| compound | space group | case | method | result | experiment |
|---|---|---|---|---|---|
| PCl5 | P-43m, #215 | - | r2SCAN+D4 | calculated bandgap energy 2.96 eV | - |
| CaIrP | I41md | - | r2SCAN | crystal density 7.62 g cm⁻³; formation energy with respect to competing phases 62 meV per atom; energy of cohesion 5.27 eV/atom; DOS at the Fermi level 0.45 per eV per atom | - |
| K3Na2Lu7O13 | Pmn21 | - | r2SCANh | crystal density 7.45 g cm⁻³; formation energy with respect to competing phases 35 meV per atom | - |
| CaO2H2-II | - | - | PBE | volume 9.9 Å^3/atom | CaO2H2 (P-3m1): volume = 10.96 Å³/atom (298 K, diffraction) |
| V3O4 | I41md, #109 | - | r2SCAN+U | crystal density 4.77 g cm⁻³; formation energy with respect to competing phases -9 meV per atom | - |
| Cs3RbAu4 | Pm-3m, #221 | - | PBE | E_f -0.30 eV/atom | - |
| La2Al3I15 | R32, #155 | - | HSE06 | calculated smallest direct band-gap energy Eg,dir 3.73 eV | - |
| U3Si2 | P4/mbm | no spin | r2SCAN | crystal density 13.03 g cm⁻³; energy of cohesion 5.25 eV/atom; DOS at the Fermi level 1.917 per eV per atom | U3Si2 (ε, tetragonal, P4/mbm): density = 12.2 g/cm³ |
| LaRh2In2 | P4/nmm, #129 | - | r2SCAN | net magnetic moment μ 0.00 μB per atom | - |
| ZnFe4CrO8 | I-4m2, #119 | - | r2SCAN+U | net magnetic moment μ 1.14 μB per atom | - |
| Cs2KAg2Cl5 | Immm, #71 | - | r2SCAN | volume 32.5 Å^3/atom | - |
| Zr5MnSb3 | P-62m, #189 | - | r2SCAN | E_f -0.66 eV/atom | - |
| RbKIF2 | I4/mmm, #139 | - | HSE06 | calculated bandgap energy 2.10 eV | - |
| CrVTeBr3 | Pmc21, #26 | - | r2SCAN+U+rVV10 | crystal density 5.05 g cm⁻³; formation energy with respect to competing phases 96 meV per atom | - |
| Cs2Tl4SbF9 | P1, #1 | - | HSE06 | calculated bandgap energy 4.23 eV | - |
| (C3H3N3)2(I2) | P-1, #2 | - | r2SCAN+D4 | volume 14.9 Å^3/atom | - |
| Ba2SbTe | C2/m, #12 | - | r2SCAN | E_f -1.64 eV/atom | - |
| Heusler TmPd2In | - | - | r2SCAN | E_f -0.91 eV/atom | - |
| Mg4Se3 | P-43m, #215 | - | r2SCANh | volume 26.6 Å^3/atom | - |
| AlP3O9 | P-6c2 | - | r2SCAN | volume 13.0 Å^3/atom | AlP3O9 (P21/c): volume = 13.98 Å³/atom (296 K, diffraction) |
| LaCo4Ni | Cmmm | - | r2SCAN | volume 14.7 Å^3/atom | - |
| SrIBr | Pnma, #62 | - | HSE06 | calculated bandgap energy 4.96 eV | optical gap = 5.7 eV (78 K) |
| Mn4O3F4 | Fdd2 | - | r2SCAN+U | calculated bandgap energy 1.40 eV | - |
| CdGaAlTe4 | C2221, #20 | - | r2SCAN+rVV10 | E_f -0.45 eV/atom | - |
| W4CoOs | I422, #97 | (211) surface, no spin | r2SCAN | specific surface energy 3.06 J/m^2 | - |
| Li2CrCl4 | Cmmm, #65 | - | r2SCAN+rVV10 | crystal density 2.57 g cm⁻³; formation energy with respect to competing phases 17 meV per atom; energy of cohesion 3.57 eV/atom | - |
| Ca2YMo3O8 | R-3m, #166 | - | r2SCAN+U | crystal density 4.91 g cm⁻³; formation energy with respect to competing phases 36 meV per atom | - |
| NiSnO2(OH)2 | P21 | - | LDA | maximum on-site magnetic moment 1.40 μB; saturation magnetisation μ_0M_s 0.00 T; energy gain of the FM state over the most stable alternative spin configuration -70 meV per magnetic atom | - |
| TlLuTe2 | R-3m, #166 | - | r2SCAN | crystal density 7.79 g cm⁻³; formation energy with respect to competing phases -54 meV per atom; energy of cohesion 3.91 eV/atom | density = 7.73 g/cm³ (α-NaFeO2 type, X-ray density) |
| KCrBr3 | Cc, #9 | - | r2SCAN+rVV10 | maximum altermagnetic spin splitting 0.17 eV; average altermagnetic spin splitting 0.049 eV; energy of the lowest non-altermagnetic order relative to the lowest altermagnetic order 13.6 meV per magnetic atom | - |
| CoPd3Sn4 | Pm, #6 | - | r2SCAN | crystal density 9.38 g cm⁻³; formation energy with respect to competing phases 45 meV per atom; energy of cohesion 4.09 eV/atom; DOS at the Fermi level 0.23 per eV per atom | - |
| Yb2NiCu | Amm2, #38 | - | the Hubbard-I limit (on PBEsol, with multiplets scaled to measurement) | f-ion valence in the Hubbard-I approximation 3; Hubbard-I charge-transfer energy ΔCT (filled bands → f shell) 0.3 eV | - |